Compound, Symmetry, Case, Functional, Calculated band gap [eV], measured
Hg3Bi2S2Cl8, No. 12, geometry optimized at the r²SCAN+rVV10 level, an optimally tuned hybrid with spin-orbit coupling, 4.19, band gap 3.26 eV (optical measurement)
CrS, No. 15, -, vdW-DF2, 0.40, -
rhombohedral perovskite AlLaO3, -, -, B3LYP, 5.94, "band gap 5.6 eV (single crystal, optical measurement)"
spinel Sc2CdS4, -, -, LAK, 1.70, "optical gap 2.3 eV (spinel, optical absorption)"
SnZnLi2Se4, No. 7, structure relaxed at the r²SCAN level, HSE06, 2.58, "band gap 2.0 eV (powder, diffuse reflectance)"
MnI2, No. 164, at the r2SCAN+U+rVV10 geometry, LC-ωPBE, 8.12, "MnI2 (P-3m1): band gap 4.4 eV (film, 1 layer, scanning tunnelling microscopy and spectroscopy)"
Mn2BaSb2, No. 139, -, BEEF-vdW, 0.35, "band gap 0.41 eV (tetragonal ThCr2Si2-type, four-probe electrical resistivity)"
double perovskite WNiBa2O6, -, -, HSEsol, 4.54, "band gap 3.2 eV (powder, UV-visible diffuse reflectance)"